Calculated properties

## RbNaH2 (space group P4/mmm)
PBE+SOC results
calculated lowest direct bandgap: 2.061 eV

## Ge2SbAsTe5 (space group P3m1)
PBE0@PBE results
remark: doubtful: the step to a band edge, which was taken from another method's bands, may not hold here
calculated lowest direct bandgap: 0.985 eV

## NaLiTaNbO6 (space group R3), -0.75% biaxial strain in the (0001) plane
PBE results
calculated lowest direct bandgap: 3.273 eV

## galena (PbS) (space group Fm-3m)
PBEsol results
calculated lowest direct bandgap: 0.195 eV
experiment: smallest direct gap 0.41 eV (rocksalt, 300 K)

## Ge3Si (space group C2/m), +1% strain applied along the [001] axis
HSE06 results
remark: doubtful: the step to a band edge, which was taken from another method's bands, may not hold here
calculated lowest direct bandgap: 0.951 eV

## quartz (SiO2) (space group P3221), -1% (0001) biaxial strain
PBEsol results
calculated lowest direct bandgap: 6.064 eV
experiment: unstrained SiO2 (P42/mnm): optical gap 8.75 eV (single crystal, 290 K, optical absorption threshold)

## BiSb3Te6, freestanding sheet, +1% equibiaxial in-plane strain
PBEsol results
calculated lowest direct bandgap: 0.909 eV

## CsCu2I3 (space group Cmcm)
PBEsol0 results
calculated lowest direct bandgap: 3.752 eV

## Ge2Bi2Te5 (space group Cm), -0.8% (001) biaxial strain
HSE06@PBE results
remark: doubtful: the k-points may have missed a band edge, or a crossing of bands
calculated lowest direct bandgap: 0.582 eV

## YIn2N3 (space group P-3m1)
PBE results
calculated lowest direct bandgap: 0.790 eV

## TiSi2O6 (space group C222), using the Si2GeO6 cell parameters
PBE results
calculated lowest direct bandgap: 4.368 eV

## WMoSe4 (space group P-6m2), +3% (0001) biaxial strain
GFN1-xTB (tight binding) results
calculated lowest direct bandgap: 1.026 eV
experiment: unstrained WMoSe4 (alloy, P63/mmc): smallest direct gap 1.56 eV (optical absorption at room temperature)

## GeSi4 (space group R-3m)
RPBE results
calculated lowest direct bandgap: 1.128 eV

## Ba3Y2O6 (space group I4/mmm)
rSCAN results
calculated lowest direct bandgap: 2.956 eV

## Al5PAs4 (space group R3m)
PBE0 results
calculated lowest direct bandgap: 3.576 eV

## Mg2Zn3S4Se (space group R3m), +3% (0001) biaxial strain
PBEsol results
calculated lowest direct bandgap: 1.650 eV